Calculated properties

[r2SCAN] Cd2B9N9 [P-1]: average volume per atom = 11.2 Å^3/atom
[r2SCAN+rVV10] InGaSe3 [Cmc2_1]: average volume per atom = 26.6 Å^3/atom
[PBEsol] NaAuS [Ccc2]: average volume per atom = 22.8 Å^3/atom
[r2SCAN+rVV10] RbTlCdSe3 [Cmcm]: average volume per atom = 29.5 Å^3/atom
[PBEsol] Cu2WO4 [Fd-3m]: average volume per atom = 11.3 Å^3/atom; vs experimental value: Cu2WO4 (P1): volume = 12.58 Å³/atom (diffraction)
[r2SCAN+U] CoSnTa2O8 [Cmcm]: average volume per atom = 11.7 Å^3/atom
[r2SCAN+rVV10] HgSe4 [P3121]: average volume per atom = 26.4 Å^3/atom
[HSE06] AuGaTe2 [Ibam]: average volume per atom = 32.2 Å^3/atom
[MS2] BaYAlTiO6 [Pc]: average volume per atom = 11.4 Å^3/atom
[r2SCAN+U+rVV10] Cs2MnZrNb2O6F6 [C2/m]: average volume per atom = 16.8 Å^3/atom
[r2SCAN] GaO [Pnnm]: average volume per atom = 14.8 Å^3/atom
[r2SCAN+U] Sr6Ni5O15 [P321]: average volume per atom = 12.3 Å^3/atom
[r2SCAN+rVV10] RbAu [F-43m]: average volume per atom = 56.6 Å^3/atom; vs experimental value: RbAu (Pm-3m): volume = 34.41 Å³/atom (293 K, diffraction)
[r2SCAN] SrLa5BiSe7 [P1]: average volume per atom = 28.3 Å^3/atom
[r2SCAN] Tc5Si3 [P4/mmm]: average volume per atom = 13.1 Å^3/atom
[r2SCAN] Ti2TlC [R-3m]: average volume per atom = 15.3 Å^3/atom